When the tetragonal In2WO6(001) surface (P4_2/mnm) (film thickness 4.8 Å) is calculated with r2SCAN meta-GGA, the ionization energy is 5.39 eV.
We ran PW91 on the (110) surface of zinc-blende SiGe (F-43m) (9.8 Å film, hydrogen-capped) and found that its ionization energy is 4.58 eV.
We ran DFT-LDA on an isolated sheet of monoclinic Sb2SeTe2 (Cm) (layer count 2) (remark: doubtful) and found that its ionization energy is 5.29 eV.
We ran PBE0@PBE on the alpha-quartz silicon dioxide(0001) surface (P3_221) (film thickness 10.9 Å) and found that its ionization energy is 10.13 eV. Experiment gives SiO2 (amorphous) an ionisation energy of 9.4 eV.
We ran PBE+D4 on the monoclinic BiSb3SeTe5(010) surface (Cm) (film thickness 8.5 Å) and found that its ionization energy is 4.76 eV.
When the β-GaAlO3(100) surface (C2/m) (film thickness 17.7 Å) is calculated with HSE06@PBE, the ionization energy is 8.20 eV.
When the (110) surface of zinc-blende CdTe (F-43m) (11.5 Å film) is calculated with DFT (PBE), the ionization energy is 5.20 eV. When the (110) surface of CdTe (F-43m) is measured, the ionisation energy is 5.78 eV ((110) face, photothreshold).
When a sheet of SnBiSbTe4 is calculated with HSE03 (remark: doubtful), the ionization energy is 5.09 eV.
When the orthorhombic Al3AsSb2(010) surface (Imm2) (film thickness 6.4 Å) is calculated with PBE+D3, the ionization energy is 5.12 eV.
We ran PBE0@PBE on a sheet of HfSSe (Cm) (1 layer) and found that its ionization energy is 6.67 eV.
We ran rev-vdW-DF2 on the (100) face of titania(B) (film thickness 17.6 Å) and found that its ionization energy is 7.69 eV. As measured, TiO2 (phase not stated) has an ionisation energy of 7.3 eV.
When the (11-20) surface of wurtzite CdS (P63mc) (4.1 Å film) is calculated with PBEsol+D3(BJ), the ionization energy is 6.11 eV. As measured, CdS (P63mc) has an ionisation energy of 7.26 eV (photoemission).
We ran r2SCAN meta-GGA on a (101) slab of BaZn2As2 (thickness: approx. 12 Å, indexing: ordered cell) and found that its ionization energy is 4.62 eV.
When the (11-20) surface of CdHgSe2 (P3m1) (8.7 Å film) is calculated with DFT (PBEsol), the ionization energy is 5.63 eV.
When the rock salt zinc(II) oxide(110) surface (Fm-3m) (film thickness 10.7 Å) is calculated with PBEsol+U, the ionization energy is 5.31 eV. When ZnO (P63mc) is measured, the ionisation energy is 7.3 eV (n-type, depends on adsorbed gases).
We ran PBE+D3 on the monoclinic GaAlN2(010) surface (Cm) (film thickness 6.3 Å) and found that its ionization energy is 5.88 eV.